Calculated properties

According to r2SCAN+rVV10, Al₂MgSiN₄ [Pmn2₁, No. 31] has a formation energy of -1.5 eV atom⁻¹.
At the diffusion Monte Carlo on cohesion (with LDA's fixed nodes) level, SrS₂ [I4/mcm, No. 140] shows a diffusion Monte Carlo cohesive energy of 4.15 eV atom⁻¹.
At the r2SCAN meta-GGA level, ThLu₃ [P6₃/mmc, No. 194] shows a K0 of 48 GPa.
According to the RPA on the volume (on r2SCAN's orbitals), In₂AgAsSe₂ [Cm, No. 8] has a RPA atomic volume of 27.96 Å³/atom.
According to spin-polarised G0W0@HSE06, jacobsite (Fe₂MnO₄) has an energy of the lowest unoccupied d state relative to the CBM (G0W0 on HSE06) of 0.00 eV.
At the r2SCAN meta-GGA level, CsCl-type OsTi shows a modulus of elasticity in shear of 147 GPa and an E-modulus of 372 GPa.
At the r2SCAN meta-GGA level, HfAg₂S₃ [Cmce, No. 64] shows a formation energy of -1.0 eV atom⁻¹.
At the r2SCAN meta-GGA level, the (110) face of Cu₈Rh [I4/mmm, No. 139] shows a work function of 4.6 eV.
At the G0W0 with the Bethe-Salpeter equation (from r2SCAN) level, Hf₃Sr₂O₈ [C2/m, No. 12] shows a lowest direct excitonic transition energy from G₀W₀ and the Bethe–Salpeter equation of 6.03 eV and a computed exciton binding energy Eb accounted for in the optical band gap of 0.93 eV.
At the r2SCAN meta-GGA level, the (113) face of NiY₄Ge₈ [Pmm2, No. 25] (no spin) shows a surface energy per unit area of 1.1 J/m2.
At the HSE06 hybrid DFT level, Ba₄KB₃N₆ [Im-3m, No. 229] shows a computed lowest direct bandgap of 3.67 eV.
At the r2SCAN meta-GGA level, BeZnO₂ [Pna2₁, No. 33] shows an average volume per atom of 9 Å³/atom.
According to HSE06 hybrid DFT, ordered Cd₀.₅Zn₀.₅GeP₂ [I-4, No. 82] has a formation energy of -0.2 eV atom⁻¹.
At the r2SCAN meta-GGA level, rock-salt SrTe shows a modulus of elasticity in shear of 22 GPa and an E-modulus of 56 GPa.
According to r2SCAN meta-GGA, Cu2AlBS4 [I-4] has a modulus of elasticity in shear of 50 GPa and an E-modulus of 129 GPa.
According to r2SCAN+U, V₂Al₂O₇ [C2/c, No. 15] (remark: the magnetic order is undecided) has a maximum local magnetic moment of 0.77 μ_B, a saturation magnetic polarisation Js of 0.19 T and a magnetic energy difference ΔE = E_other − EFM (lowest-energy other order) of 0.0 meV per magnetic atom.
According to HSE06 hybrid DFT, andalusite (Al₂SiO₅) has an average volume per atom of 11 Å³/atom. Experimentally, it has a volume of 10.69 Å³/atom (diffraction).
At the r2SCAN meta-GGA level, AlFe₂Sm [Pmma, No. 51] (remark: 4f moments left out; the magnetic order is undecided) shows a net magnetization of 1.0 μB per atom.
According to r2SCAN meta-GGA, Al₄ThC₄ [I4/m, No. 87] has a crystal density of 5.72 g/cc, an energy relative to competing phases of -28 meV/atom and a cohesive energy of the solid of 5.97 eV atom⁻¹.
According to r2SCAN meta-GGA, In₅Mg₃ [I4/mmm, No. 139] has a modulus of elasticity in shear of 15 GPa and an E-modulus of 42 GPa.
According to r2SCAN+rVV10, CdCu₂GeTeSe₃ [Cm, No. 8] has a modulus of elasticity in shear of 24 GPa and an E-modulus of 63 GPa.
According to r2SCAN meta-GGA, the (221) face of ZnRu₂W [Fm-3m, No. 225] has a work function of 4.5 eV.
According to r2SCAN meta-GGA, Mg2CdSe3 [Cc] has a crystal density of 4.07 g/cc, an energy relative to competing phases of 4 meV/atom and a cohesive energy of the solid of 3.24 eV atom⁻¹.
At the r2SCAN meta-GGA level, CoTe [P6₃/mmc, No. 194] shows a modulus of elasticity in shear of 45 GPa and an E-modulus of 114 GPa.